Simulation summary

Q: What does PBEsol give for Lu3Ni4Sb4Y in #215 (at 12 GPa)?
A: The lattice constant a is 6.014 Å, the density is 10.20 g/cm³ and the mean distance to the nearest neighbour is 2.599 Å.

Task: estimate the PBE+U result for Ge2NaNiO6 in #15.
Answer: lattice constant a 10.33 Å, lattice constant b 8.959 Å, lattice constant c 5.508 Å and β of the conventional cell 109.0 °

Task: estimate the PBEsol result for AlAs7In6 in #119.
Answer: lattice constant a 4.266 Å, lattice constant c 42.08 Å, density 5.379 g/cm³, mean distance to the nearest neighbour 2.600 Å, shortest distance from As to its first shell of neighbours 2.498 Å and longest distance from As to its first shell of neighbours 2.636 Å

Q: What does PBE give for AsCuO2 in #156 (at 4 GPa)?
A: The lattice constant a is 3.605 Å, the lattice constant c is 4.756 Å, the density is 5.287 g/cm³, the mean distance to the nearest neighbour is 1.919 Å and the shortest distance from Cu to another atom is 2.067 Å.

Q: What does PBEsol give for HfZr4O10 in I4/mmm (-1.5% biaxial strain in the (001) plane)?
A: The lattice constant a is 3.523 Å, the lattice constant c is 25.45 Å, the density is 7.399 g/cm³, the mean distance to the nearest neighbour is 2.171 Å, the shortest distance from O to its first shell of neighbours is 2.163 Å and the longest distance from O to its first shell of neighbours is 2.176 Å.

Task: estimate the PBEsol result for antifluorite Li2Te in Fm-3m (at 6 GPa).
Answer: lattice constant a 6.112 Å, density 4.115 g/cm³, mean distance to the nearest neighbour 2.647 Å, shortest distance from Li to its first shell of neighbours 2.647 Å, longest distance from Li to its first shell of neighbours 2.647 Å and change in volume -14.79 %
In experiments on Li2Te (antifluorite, Fm-3m) at ambient pressure, a = 6.517 Å. In experiments on Li2Te (fluorite, Fm-3m) at ambient pressure, the density is 3.39 g/cm³ (X-ray).

Task: estimate the rev-vdW-DF2 result for GeMg3O4 in #8 (at 3 GPa).
Answer: lattice constant a 4.251 Å, lattice constant b 4.194 Å, lattice constant c 9.629 Å, density 4.130 g/cm³, mean distance to the nearest neighbour 2.009 Å and shortest distance from Mg to its first shell of neighbours 1.971 Å

Task: estimate the PBEsol result for AlGaIn2N8Sc4 in #8 (+1.5% axial strain in the [010] direction).
Answer: lattice constant a 20.36 Å, lattice constant b 3.201 Å, lattice constant c 5.454 Å, density 5.796 g/cm³, mean distance to the nearest neighbour 2.163 Å and shortest distance from N to its first shell of neighbours 2.077 Å

Task: estimate the PBEsol result for calcite-type chromium borate (in the ferromagnetic phase).
Answer: lattice constant a 4.571 Å, lattice constant c 14.18 Å, density 4.302 g/cm³ and mean distance to the nearest neighbour 1.503 Å
Experiment gives CrBO3 (R-3c) a = 4.573, c = 14.23 Å (diffraction).

Task: estimate the PBE result for NaCl-type mercury telluride.
Answer: lattice constant a 6.144 Å, density 9.397 g/cm³ and mean distance to the nearest neighbour 3.072 Å
In experiments on HgTe (sphalerite, F-43m), the density is 8.0855 g/cm³ (298 K, X-ray density).

Task: estimate the PBE result for O2PbSr in #166 (at 4 GPa).
Answer: lattice constant a 3.645 Å, lattice constant c 17.90 Å, density 7.902 g/cm³, mean distance to the nearest neighbour 2.555 Å and mean distance from the Pb site to its 6 nearest neighbours 2.633 Å

Q: What does PBE give for Cu2NiSe3 in #187?
A: The lattice constant a is 3.994 Å, the lattice constant c is 17.36 Å, the density is 5.854 g/cm³, the mean distance to the nearest neighbour is 2.368 Å, the shortest distance from Se to its first shell of neighbours is 2.306 Å and the longest distance from Se to its first shell of neighbours is 2.492 Å.

Q: What does PBEsol give for Al2GaN4Sc in #111?
A: The lattice constant a is 4.511 Å, the lattice constant c is 4.563 Å, the density is 4.017 g/cm³ and the mean distance to the nearest neighbour is 1.938 Å.

Task: estimate the r2SCAN result for F6GaLiPd in #163.
Answer: lattice constant a 5.066 Å, lattice constant c 9.166 Å, density 4.843 g/cm³ and mean distance to the nearest neighbour 1.942 Å
Measurements on it find a = 5.057, c = 9.237 Å (single crystal, single-crystal four-circle diffractometry).

Task: estimate the PBE result for trigonal cesium antimony chloride in #150 ((11-20) biaxial strain, ε = -1.5%).
Answer: lattice constant a 7.759 Å, lattice constant c 9.346 Å, density 3.229 g/cm³, mean distance to the nearest neighbour 2.857 Å, shortest distance from Cs to its first shell of neighbours 3.754 Å and longest distance from Cs to its first shell of neighbours 4.112 Å
Experimentally, unstrained Cs3Sb2Cl9 (P321) has a = 7.633, c = 9.345 Å (diffraction).

Task: estimate the PBEsol result for δ′-dititanium nitride in #141 ((001) biaxial strain, ε = -1%).
Answer: lattice constant a 4.067 Å, lattice constant c 8.825 Å, density 4.994 g/cm³, mean distance to the nearest neighbour 2.039 Å, shortest distance from Ti to its first shell of neighbours 2.039 Å and longest distance from Ti to its first shell of neighbours 2.040 Å
Experiment gives unstrained Ti2N (P42/mnm) a density of 4.913 g/cm³ (X-ray density). Experiment gives unstrained Ti2N (δ', I41/amd) a = 4.14, c = 8.805 Å (298 K, nominal composition, outside single-phase range).

Task: estimate the PBE+D3(BJ) result for ordered SnS1.5Se0.5 in #11.
Answer: lattice constant a 6.421 Å, lattice constant b 3.713 Å, lattice constant c 11.73 Å, density 4.901 g/cm³, mean distance to the nearest neighbour 2.607 Å and β of the conventional cell 90.06 °

Task: estimate the r2SCAN result for AuCoSn2 in #156.
Answer: lattice constant a 4.107 Å, lattice constant c 15.97 Å, density 10.53 g/cm³, mean distance to the nearest neighbour 2.597 Å, shortest distance from Co to its first shell of neighbours 2.388 Å and longest distance from Co to its first shell of neighbours 2.677 Å

Q: What does PBE give for InGaO3 in P63/mmc (-0.8% biaxial strain in the (0001) plane)?
A: The lattice constant a is 3.342 Å, the lattice constant c is 12.31 Å, the density is 6.485 g/cm³, the mean distance to the nearest neighbour is 2.013 Å, the shortest distance from O to its first shell of neighbours is 1.930 Å and the longest distance from O to its first shell of neighbours is 2.211 Å.
Experimentally, unstrained InGaO3 (P63/mmc) has a = 3.31, c = 12.039 Å (diffraction).

Q: What does PBE give for Br2ClCsPb in #123?
A: The lattice constant a is 6.021 Å, the lattice constant c is 5.699 Å, the density is 4.303 g/cm³, the mean distance to the nearest neighbour is 3.173 Å, the shortest distance from Pb to its first shell of neighbours is 2.849 Å and the longest distance from Pb to its first shell of neighbours is 3.010 Å.

Task: estimate the PBEsol result for ordered Ga0.5Al0.5N in #160 (at 3 GPa).
Answer: lattice constant a 3.123 Å, lattice constant c 15.29 Å, density 4.812 g/cm³, mean distance to the nearest neighbour 1.896 Å and mean distance from the N site to its 4 nearest neighbours 1.912 Å

Q: What does PBE give for AsNi2PS2 in #4 ((001) biaxial strain, ε = -1%)?
A: The lattice constant a is 5.572 Å, the lattice constant b is 5.576 Å, the lattice constant c is 5.674 Å, the density is 5.414 g/cm³, the mean distance to the nearest neighbour is 2.250 Å and the shortest distance from As to its first shell of neighbours is 2.305 Å.

Task: estimate the r2SCAN result for NbAg in P4/nmm (-1% biaxial strain in the (001) plane).
Answer: lattice constant a 3.388 Å, lattice constant c 6.183 Å, density 9.395 g/cm³, mean distance to the nearest neighbour 2.778 Å, shortest distance from Ag to its first shell of neighbours 2.803 Å and longest distance from Ag to its first shell of neighbours 3.388 Å

Task: estimate the PBEsol result for Cr2Tl in #139 (+1% axial strain in the [001] direction).
Answer: lattice constant a 3.022 Å, lattice constant c 9.635 Å, density 11.64 g/cm³, mean distance to the nearest neighbour 2.536 Å, shortest distance from Tl to its first shell of neighbours 2.850 Å and longest distance from Tl to its first shell of neighbours 3.022 Å

Q: What does PBEsol give for Li2NbO6Ta in #148 ((0001) biaxial strain, ε = +1.6%)?
A: The lattice constant a is 5.244 Å, the lattice constant c is 13.57 Å, the density is 5.916 g/cm³, the mean distance to the nearest neighbour is 1.995 Å, the shortest distance from Li to its first shell of neighbours is 2.032 Å and the longest distance from Li to its first shell of neighbours is 2.032 Å.

Q: What does PBE give for CoFeGeV in #216?
A: The lattice constant a is 5.744 Å, the density is 8.352 g/cm³ and the mean distance to the nearest neighbour is 2.487 Å.

Q: What does PBEsol give for MnFeCo2 in P2/m (+1.2% biaxial strain in the (010) plane)?
A: The lattice constant a is 2.458 Å, the lattice constant b is 3.915 Å, the lattice constant c is 4.670 Å, the density is 8.557 g/cm³, the mean distance to the nearest neighbour is 2.404 Å and the shortest distance from Fe to its first shell of neighbours is 2.399 Å.

Q: What does PBEsol give for MnZn in #221?
A: The lattice constant a is 2.940 Å, the density is 7.864 g/cm³ and the mean distance to the nearest neighbour is 2.546 Å.
In experiments on MnZn (Pm-3m), a = 3.07 Å (diffraction).

Task: estimate the PBE result for InGa3Al2P6 in Pm (+0.5% uniaxial strain along [010]).
Answer: lattice constant a 5.558 Å, lattice constant b 3.961 Å, lattice constant c 11.85 Å, density 3.587 g/cm³, mean distance to the nearest neighbour 2.397 Å and shortest distance from In to its first shell of neighbours 2.531 Å

Q: What does PBEsol give for orthorhombic zinc chloride (-1.6% axial strain in the [010] direction)?
A: The lattice constant a is 6.412 Å, the lattice constant b is 7.688 Å, the lattice constant c is 6.112 Å, the density is 3.004 g/cm³, the mean distance to the nearest neighbour is 2.264 Å and the shortest distance from Zn to its first shell of neighbours is 2.263 Å.
In experiments on ZnCl2 (Pna21), a = 6.443, b = 7.693, c = 6.125 Å (X-ray diffraction, on the paper's own axes). In experiments on unstrained ZnCl2 (δ, Pna21), the density is 2.98 g/cm³ (calculated from lattice parameters).

Task: estimate the PBEsol result for AsNa6PS4Se4 in #1 ((001) biaxial strain, ε = +0.5%).
Answer: lattice constant a 7.126 Å, lattice constant b 7.156 Å, lattice constant c 7.129 Å, density 3.145 g/cm³, mean distance to the nearest neighbour 2.449 Å and shortest distance from S to its first shell of neighbours 2.055 Å

Task: estimate the PBEsol result for HfVO4 in Pmmn (at 8 GPa).
Answer: lattice constant a 3.385 Å, lattice constant b 3.435 Å, lattice constant c 9.900 Å, density 8.464 g/cm³, mean distance to the nearest neighbour 1.965 Å and mean distance from the V site to its 4 nearest neighbours 1.930 Å